DFT results

HSE06+D3 run on 3R-molybdenum disulfide [#160], +1.5% shear strain between [1-100] and [0001] finished: calculated direct gap Eg,dir = 2.287 eV, directionally averaged hole effective mass (harmonic mean) = 0.712 mₑ, strain energy per atom = 0.198 meV/atom, shearing stress = 0.213 GPa; vs observed: unstrained MoS2 (2H, P63/mmc): hole mass = 0.8 m_e (in the basal plane, 20 K, ARPES)
GW (G0W0@r2SCAN) run on Al4As2GaP3 [#8] finished: calculated Eg = 2.0 eV
MACE-MPA-0 (machine-learned potential) run on Nb2O12Y5 [#12] finished: softest optical mode frequency at q = 0 (negative if unstable) = 78.41 cm^-1
r²SCAN run on Si4Ti2WZr [#47] finished: average volume per atom = 15 A^3/atom
PET-OMat-S (machine-learned potential) run on TiNb2PtCu6 [P4mm] (remark: without LO-TO splitting) finished: maximum zone-center phonon frequency (no LO-TO splitting) = 248 cm^-1
HSE run on KAgZn2F6 [P4/mmm] finished: calculated Eg = 4.7 eV
PET-OMat-S (machine-learned potential) run on rocksalt cobalt(II) oxide [#225], -1.6% biaxial strain in the (110) plane (remark: not the ground state) finished: strain energy per atom = 4.068 meV/atom, mean in-plane stress (negative in compression) = -4.232 GPa
SevenNet-l3i5 (machine-learned potential) run on CdCu2SnTe4 [#40] finished: formation enthalpy = -0.2 eV/atom